Calculated properties

Within BLYP, mullite-type BiMn2O5 is found to have an E_f of -1.68 eV atom⁻¹.

HoRh (Pm-3m) was studied in HSE06+D3, where its unit-cell parameter a equals 3.324 Å. Experimentally, it has a = 3.377 Å (diffraction).

TaPt3 (P21/m) was studied in rev-vdW-DF2, where its E_f equals -0.73 eV atom⁻¹.

Within optB88-vdW, Au2HfAl (No. 225) is found to have an E_f of -0.52 eV atom⁻¹.